We ran LDA+SOC on BaAg2Si2 in I4/mmm (with the lattice vectors of BaAg2Ge2) and found that its calculated band gap is 0.00 eV.
When In3Ga2AlSb6 in P-4m2 is calculated with PBEsol (remark: without LO-TO splitting), the highest Γ-point phonon frequency is 307 cm^-1.
When CaZnPN in P4/nmm is calculated with vdW-DF-cx, the volume per atom is 15.5 Å³/atom.
We ran MACE-MPA-0 (machine-learned potential) on MnAg2AuS4 in I-42m (+1% (001) biaxial strain, out-of-plane dimension fixed) (remark: doubtful: it relaxed to a cell whose proportions differ from the given one's by over 8%) and found that its energy difference ΔE with respect to the unstrained lattice is 1.660 meV atom⁻¹ and its average in-plane normal stress (+ tensile, − compressive) is 1.170 GPa.
When BeInAlSe3S in P1 is calculated with r2SCAN, the electron band mass is 0.23 mₑ.
When Eu2SeTe in Pmmn is calculated with PBEsol, the polycrystalline shear wave velocity is 2.063 km s⁻¹ and the Debye temperature (elastic) is 219.7 K.
We ran PET-OMat-S (machine-learned potential) on MgYCo4 in F-43m and found that its arithmetic mean of the Voigt and Reuss shear moduli is 33.56 GPa, its E_VRH is 91.36 GPa, its C11 is 143.9 GPa, its C12 is 92.33 GPa, its C44 is 40.05 GPa and its ν_VRH is 0.361.
We ran BLYP on MgSc2Zn in Fm-3m and found that its volume per atom is 21.3 Å³/atom.
When CaIn2Te4 in Cccm is calculated with HSE06, the calculated band gap is 1.54 eV.
When RbInSe in Cmcm (under uniaxial strain of +1% in the [010] direction) is calculated with MACE-MPA-0 (machine-learned potential), the frequency of the lowest Γ-point optical mode (negative values denote imaginary frequencies) is 37.98 cm^-1.
We ran PBEsol+DMFT on Pd3Se2 in R32 (external pressure of 7.5 GPa) and found that its largest long-lived d-shell local moment in the paramagnetic state is 0.029 μ_B, its largest instantaneous d-shell magnetic moment is 0.823 μ_B and its mass enhancement m*/m is 1.073.
We ran PBEsol on MgBe5S2Te4 in P3m1 and found that its Debye temperature (elastic) is 318.4 K.
When SrYGa2 in Amm2 is calculated with PBEsol, the volume per atom is 26.4 Å³/atom.
When Ba2CaTe3 in P-3m1 is calculated with SevenNet-l3i5 (machine-learned potential), the arithmetic mean of the Voigt and Reuss shear moduli is 13.83 GPa, the E_VRH is 35.97 GPa, the C11 is 50.34 GPa, the C12 is 20.89 GPa, the C13 is 22.09 GPa and the C33 is 40.66 GPa.
We ran PET-OMAD-S (machine-learned potential) on Bi4S5Te in C2/m (remark: without LO-TO splitting) and found that its highest Γ-point phonon frequency is 272 cm^-1.
We ran PBEsol on CsCu3Se2 in P-3m1 and found that its C13 is 14.47 GPa, its C33 is 20.42 GPa, its C44 is 16.41 GPa, its ν_VRH is 0.284, its longitudinal acoustic velocity (polycrystalline average) is 2.596 km s⁻¹ and its polycrystalline shear wave velocity is 1.426 km s⁻¹.
We ran r2SCAN+D3(BJ)-ATM on MgZnIn4O8 in R3m (remark: doubtful) and found that its orientationally averaged effective hole mass (harmonic average) is 1.527 mₑ.
When La2Au3Si in Pmm2 is calculated with PET-OMAD-S (machine-learned potential) (remark: doubtful: it relaxed to a cell whose proportions differ from the given one's by over 8%), the bulk modulus K is 82 GPa.
When GaSb3STe5 in R3m (at 4 GPa) is calculated with LDA, the density of states within about 0.2 eV of the Fermi energy is 0.169 states/eV per atom.
When YB2C2 in I4/mcm is calculated with PBEsol, the bulk modulus K is 185 GPa. In the lab, YB2C2 (P4/mbm) shows a bulk modulus of 116 GPa (polycrystal).
We ran HISS+SOC on SiS2 (silicon disulfide) in P4_2/nmc and found that its calculated band gap is 3.09 eV.
When Zn5HgS2Te4 in P3m1 is calculated with PET-OMat-S (machine-learned potential) (remark: without LO-TO splitting), the highest Γ-point phonon frequency is 306 cm^-1.
When MgZnSi in P-62m is calculated with PBEsol, the formation energy from the elements is 0.00 eV per atom.
We ran r2SCAN on ScPdAg in Cmcm and found that its formation energy from the elements is -0.62 eV per atom.
When In6P5As in P-4m2 is calculated with r2SCAN, the orientationally averaged effective hole mass (harmonic average) is 0.145 mₑ.
When Hf3ZrZn2N2 in Cm is calculated with BEEF-vdW, the density of states within about 0.4 eV of the Fermi energy is 0.434 states/eV per atom.
We ran GFN1-xTB (tight binding) on SiSn in I212121 (remark: doubtful: it relaxed to a cell whose proportions differ from the given one's by over 8%) and found that its volume per atom is 25.3 Å³/atom.
We ran HSE06 on MgAu2ZnSn in P3m1 and found that its bulk modulus K is 79 GPa.
We ran PBEsol on ZnGa2GeN4 in I-42m and found that its frequency of the lowest Γ-point optical mode (negative values denote imaginary frequencies) is 174.8 cm^-1, its direction-averaged optical dielectric constant is 6.104, its zero-frequency electronic refractive index (directional average) is 2.471 and its refractive index difference ne − no is 0.009.
When Fe2CoSi in F-43m (with the lattice vectors of Fe2CoGe) is calculated with PBEsol (remark: without LO-TO splitting), the highest Γ-point phonon frequency is 305 cm^-1.
We ran r2SCAN on zinc-blende ZnS in F-43m (-3% biaxial strain parallel to (111)) and found that its volume per atom is 18.7 Å³/atom. In the lab, unstrained ZnS (F-43m) shows a volume of 20.51 Å³/atom (diffraction).
When HfTiGaC in P-3m1 is calculated with MS1 (remark: doubtful: it includes the strain energy of another functional's geometry), the formation energy from the elements is -0.77 eV per atom.